CoPd (#187) | DFT-PBE | density of states within about 0.2 eV of the Fermi level: 1.050 states/eV per atom | mean Fermi velocity: 3.256 10⁵ m/s | spin polarisation near the Fermi level: -74.68 % | largest spin moment on one atom: 1.919 μB; vs lab value: CoPd (phase not stated): ordered moment 1.97 μB (for Co, neutron diffraction)
ScGaAl2N4 (Pm), +1.6% biaxial strain in the (001) plane, other dimensions held | DFT-PBE | lowest optical phonon at the zone centre (negative if imaginary): 153.8 cm⁻¹ | mean electronic relative permittivity: 5.628 | long-wavelength refractive index (mean over directions): 2.372
Si3CGe2 (#156) | LAK | volume: 18.1 Å³ per atom
ordered ZrS1.5Se0.5 (#156) | DFT-PBE | electron effective mass: 0.56 electron masses
ordered Sn0.5Si0.5O2 (#5), (010) biaxial strain, ε = +1% | DFT (LDA) (remark: doubtful) | hole mass (harmonic mean over directions): 6.512 m_e
InGaAlP3 (#8) | DFT-PBE | hole mass (harmonic mean over directions): 0.248 m_e
ordered HfSSe0.5Te0.5 (#156), fixed Mo2S2SeTe cell | PBE+D3(BJ) | density of states within about 0.2 eV of the Fermi level: 0.698 states/eV per atom
ordered Sc0.875In0.125N (#10) | mBJ | hole mass (harmonic mean over directions): 0.567 m_e
WRu (#123) | DFT (r2SCAN) | density of states within about 0.2 eV of the Fermi level: 0.930 states/eV per atom | mean Fermi velocity: 6.269 10⁵ m/s
In3Ga3As5Sb (#6) | DFT-PBE | volume: 27.7 Å³ per atom
RhAl3 (#123) | DFT-PBE | lowest optical phonon at the zone centre (negative if imaginary): 91.74 cm⁻¹
NaLaTi2O6 (#38) | MACE-MPA-0 (machine-learned potential) | formation energy: -3.19 eV per atom
HfTiMoS6, sheet, on the lattice of HfSnMoS6 | DFT (r2SCAN) | work function: 6.16 eV
SrSi2 (P6/mmm) | PBE+D3(BJ) | formation energy: -0.37 eV per atom; vs lab value: SrSi2 (I41/amd): formation enthalpy -120.9 kJ/mol, or -0.4177 eV/atom (298 K, Knudsen effusion mass spectrometry and weight loss)
K2SiBrI5 (#107) | DFT (r2SCAN) | volume: 38.7 Å³ per atom
K2NiF4-type K2MgF4 | DFT (r2SCAN) | volume: 14.5 Å³ per atom
LuPdGa2 (#65) | DFT-PBE | density: 9.100 g/cm³ | mean distance to the nearest neighbour: 2.641 Å | lattice constant a: 4.159 Å | lattice constant b: 18.86 Å | lattice constant c: 3.916 Å | mean distance from the Lu site to its 14 nearest neighbours: 3.218 Å
rutile-type RhO2 | DFT-PBEsol | lattice constant a: 4.465 Å | lattice constant c: 3.079 Å | density: 7.299 g/cm³ | mean distance to the nearest neighbour: 1.939 Å | shortest distance from O to its first shell of neighbours: 1.939 Å | longest distance from O to its first shell of neighbours: 1.963 Å; vs lab value: a = 4.486, c = 3.088 Å (rutile), density 7.2 g/cm³
BiSbS3, ultrathin sheet, in-plane uniaxial ε = +1.5%, ⊥ shortest lattice translation | HSE06@PBE | theoretical band gap: 1.29 eV
anatase-type SnO2 | DFT-PBE | volume: 14.6 Å³ per atom; vs lab value: SnO2 (P42/mnm): volume 11.91 Å³/atom (diffraction)
LuIn2Al (#123) | PET-MAD-S 1.6 (machine-learned potential) | bulk modulus: 65 GPa
ordered Si0.5Ge0.5 (#8), +0.8% axial strain in the [010] direction | GFN1-xTB (tight binding) | hole mass (harmonic mean over directions): 0.172 m_e | energy relative to the unstrained cell: 0.494 meV/atom | uniaxial stress, positive in tension: 0.853 GPa
AsI3 (#148), -1% axial strain in the [1-100] direction | LAK | electron effective mass: 0.69 electron masses
Pd2GeSi (P21/m) | optB86b-vdW | formation energy: -0.49 eV per atom
Sr3HfMn2O9 (#99), (001) biaxial strain, ε = -0.75% | hybrid DFT (HSE06) | largest spin moment on one atom: 2.934 μB
YNbO4 (#4) | DFT-PBEsol | hole mass (harmonic mean over directions): 1.753 m_e | shear modulus (Hill average): 78.93 GPa | Young's modulus (Hill average): 200.9 GPa | Poisson's ratio (Hill average): 0.273 | longitudinal speed of sound in a polycrystal: 6.612 km/s
ordered HfS0.5SeTe0.5 (#156), P3m1-type order, 20% pairs of dissimilar atoms | DFT-PBE | density of states within about 0.4 eV of the Fermi level: 0.174 states/eV per atom
TaNbWC3 (#156) | optB86b-vdW | density of states within about 0.2 eV of the Fermi level: 0.419 states/eV per atom
rock-salt GaP | MS2 | formation energy: 0.01 eV per atom; vs lab value: GaP (cubic, F-43m): formation enthalpy -102 kJ/mol
ordered AlP0.25As0.75 (#25) | PBE+D3(BJ) (remark: doubtful: it includes the strain energy of another functional's geometry) | formation energy: -0.46 eV per atom
Pb3ZrTi2O9 (Cmmm), at 2.5 GPa | DFT (r2SCAN) | volume: 12.8 Å³ per atom
WRuSi (#189) | PET-OMat-S (machine-learned potential) (remark: without LO-TO splitting) | highest zone-center phonon: 428 cm⁻¹